DFT results

trigonal CsKGe2As2 [P3m1] by HSEsol => effective mass of electrons 0.14 m₀
tetragonal Cs2TaOBr5 [I4mm] by PBEsol (remark: doubtful) => effective mass of electrons 1.12 m₀
orthorhombic Sn2SeTe [Pmn2_1], +2.4% uniaxial strain along [100] by r²SCAN => effective mass of electrons 0.22 m₀
γ-Bi2Sn2O7, -1% biaxial strain in the (110) plane by PBEsol => effective mass of electrons 0.38 m₀
tetragonal LiCd2GaSe4 [I-42m] by r²SCAN => effective mass of electrons 0.17 m₀
monoclinic CuHgAlTe3 [Cm] by r²SCAN => effective mass of electrons 0.08 m₀
trigonal SnSiO4 [P312], P312 order with 88% unlike pairs by r²SCAN => effective mass of electrons 0.67 m₀
C5H6N2O4 [P-1], at 6 GPa by PBEsol+D3(BJ) (remark: doubtful) => effective mass of electrons 2.42 m₀
monoclinic Ba2TlNbO6 [C2/m] by mTASK => effective mass of electrons 0.29 m₀
orthorhombic BN [Fmm2], +1.5% shear strain between [100] and [010] by r2SCAN+rVV10 => effective mass of electrons 0.45 m₀
monoclinic Si2C3 [C2/m], +2% uniaxial strain along [100] by r²SCAN => effective mass of electrons 0.57 m₀
orthorhombic Cs2MgSi [Cmcm] by r²SCAN => effective mass of electrons 0.27 m₀
monoclinic AgAlSe2O8 [C2/m] by HLE17 => effective mass of electrons 0.62 m₀
rhombohedral Ga4AlAsN6 [R3] by HLE17 => effective mass of electrons 0.32 m₀
hexagonal CsY2TlTe4 [P-6m2], -1.2% biaxial strain in the (0001) plane by r²SCAN => effective mass of electrons 0.55 m₀
rhombohedral Sb2S2Se [R-3m] by HSEsol => effective mass of electrons 0.19 m₀
C5H5N3O [P-1] by rVV10 => effective mass of electrons 2.11 m₀
trigonal Ga3AlSe3S [P3m1] by LDA (remark: doubtful) => effective mass of electrons 0.15 m₀
rhombohedral Ga2TeS [R3m], -3% uniaxial strain along [1-100], other dimensions held by r2SCAN+D3(BJ) (remark: doubtful) => effective mass of electrons 0.19 m₀
monoclinic CdZn4SeTe4 [Cm] by PBEsol (remark: doubtful: it relaxed to a cell whose proportions differ from the given one's by over 8%) => effective mass of electrons 0.08 m₀
monoclinic AgBi3O6 [P2/m], on the lattice of CuBi3O6 by PBEsol+U (remark: doubtful) => effective mass of electrons 1.03 m₀
KIrTe2 [P-3m1] by GAM => effective mass of electrons 0.28 m₀
monoclinic C5H5NO3S [P2_1/c] by LDA => effective mass of electrons 2.17 m₀
Mg4Zn3CdSe8 [C2] by r²SCAN => effective mass of electrons 0.18 m₀
triclinic C7H3ClN2O2 [P-1], at 3 GPa by r2SCAN+D3(BJ) (remark: doubtful) => effective mass of electrons 5.35 m₀
monoclinic RbNa2Tl3I6 [C2/m] by r²SCAN => effective mass of electrons 0.43 m₀
Sr3Y2Cu2O5Se2 [I4/mmm] by PBEsol => effective mass of electrons 0.23 m₀
CaTi2O5 [P-1] by r²SCAN (remark: doubtful) => effective mass of electrons 1.35 m₀
tetragonal SrTiO3 [I4/m] by r²SCAN (remark: doubtful) => effective mass of electrons 1.90 m₀; vs expt.: SrTiO3 (Pm-3m): electron mass = 1.8 mₑ (roughly, a density-of-states mass, at light doping, below 9 K, from the electronic specific heat, on Nb-doped single crystals)
PAuF6 [Fm-3m] by PBEsol => effective mass of electrons 0.65 m₀
rhombohedral CsYCl2Br2 [R3m] by PBEsol (remark: doubtful) => effective mass of electrons 1.69 m₀
triclinic Se2S [P1], -2.4% biaxial strain in the (001) plane by LDA => effective mass of electrons 0.40 m₀